Computed values

zinc blende ZnS
functional: LDA
calculated bandgap: 1.97 eV
lab value: band gap = 3.68 eV (zincblende, 300 K)

Mg10InAs (Amm2), neutral As-on-Mg antisite (site 1 of 7), 36-atom cell
functional: PBE
average DOS within approximately ±0.4 eV of the Fermi level: 0.363 states/eV per atom

monoclinic Hg3Cd2ZnS3Te3 (Cm), (010) surface plane, film 19.5 angstroms in thickness
functional: r2SCAN
surface formation energy: 0.21 J/m²

A-type scandium oxide, (0001) surface plane, film 5.6 angstroms in thickness
functional: WC
remark: doubtful: it includes the strain energy of another functional's geometry
surface formation energy: 0.62 J/m²

tetragonal Ta4N4SeS3 (I4mm), V_S^× (next to 4 N, 4 S and 5 Ta), 24-atom host supercell, chemical potentials taken from the elemental phases
functional: PBEsol
ΔEf: 1.66 eV

ScInGa2O6 (Cm)
functional: r2SCAN
remark: doubtful: it includes the strain energy of another functional's geometry
enthalpy of formation: -2.49 eV atom⁻¹

monoclinic Sn2Ge3SiN8 (C2), V_N^× (site 2 of 4), 28 atoms/cell
functional: PBE
remark: doubtful: the moment doesn't fit the electron count, so bands are partly filled on this k-mesh
net spin magnetic moment per cell: 0.844 μ_B
max. atomic spin moment ms: 0.159 μ_B

rhombohedral AlMg4Sb (R-3m), Pb_Mg (10-fold site), 1-in-16 replacement
functional: PBE
remark: doubtful: it includes the strain energy of another functional's geometry
substitutional energy: 0.46 eV

hexagonal ordered GaTe0.5Se0.5 (P6_3mc), Se_Te^×, 32 atoms/cell
functional: HSE06@PBE
calculated largest energy gap near the Fermi level: 1.069 eV
calculated energy separation between the highest filled and lowest empty states: 1.069 eV
lab value: GaTe0.5Se0.5 (alloy, monoclinic, C2/m): band gap = 1.8 eV (nanostructure, photoluminescence)

cadmium chromium sulfide thiospinel
functional: WC
max. atomic spin moment ms: 2.835 μ_B
lab value: ordered moment = 3 μB (normal cubic spinel, single crystal, for Cr, 2 K, SQUID magnetometry)

Ga3AsBi2 (Imm2)
functional: PBE
calculated bandgap: 0.00 eV

orthorhombic NiPdSi2 (Pmn2_1), (010) surface plane, film 16.1 angstroms in thickness
functional: LDA
average DOS within approximately ±0.2 eV of the Fermi level: 0.401 states/eV per atom

tetragonal NiCoFe2 (I-4m2)
functional: PET-OMat-S (machine-learned potential)
bulk elastic modulus: 163 GPa

chromium silicon telluride (CrSiTe3), Si_Cr^× in a sheet, 30 atoms/cell
functional: HSE06
remark: doubtful: the step to a band edge, which was taken from another method's bands, may not hold here
EA: 4.56 eV

ZnCdS2 (P-4m2)
functional: WC
remark: doubtful: it includes the strain energy of another functional's geometry
energy relative to the composition-weighted average of CdS and ZnS in their F-43m forms: 16.24 meV atom⁻¹

rhombohedral Co3MnSi4 (R3)
functional: LDA
net spin moment: 0.00 Bohr magnetons per atom

orthorhombic NiTiSi2 (Pmmn)
functional: PBEsol
enthalpy of formation: -0.59 eV atom⁻¹

triclinic Na2H6SeSO10 (P1), Pb_Na (site 1 of 2), 1-in-4 replacement
functional: r2SCAN+rVV10
net spin magnetic moment per cell: 1 μ_B
max. atomic spin moment ms: 0.238 μ_B

tetragonal InSc2N3 (I4/mmm), (110) surface plane, film 6.9 angstroms in thickness
functional: LDA
ionization energy: 4.29 eV

orthorhombic AlIn2As2Sb (Imm2), (100) surface plane, film 4.3 angstroms in thickness
functional: PW91
EA: 3.81 eV

rhombohedral MoSeTe (R3m), nanosheet, 3-layer
functional: LDA
remark: doubtful
EA: 5.60 eV

rock-salt YSb (Fm-3m), (001) surface, 18.4 Å film
functional: PBEsol
mean nearest-neighbor separation: 3.029 Å
distance between the top and bottom atomic planes of the slab: 15.54 Å
min. internuclear distance: 2.970 Å

Mg2InGa3O8 (R-3m)
functional: PBEsol
C44: 63.24 GPa
VRH Poisson's ratio: 0.308
polycrystalline P-wave velocity: 6.965 km/s
aggregate shear-wave velocity VS: 3.667 km/s
ΘD (elastic): 548.2 K

monoclinic ordered Ge1.5Si1.5N4 (C2), Ga_Ge (site 2 of 2), 1-in-6 replacement
functional: LDA
lattice parameter along the a axis: 9.303 Å
b-axis lattice constant: 6.641 Å
cell parameter along the c axis: 6.541 Å
mean distance between the dopant and its 4 nearest neighbours: 1.877 Å
relative variation of the volume per atom: 0.736 %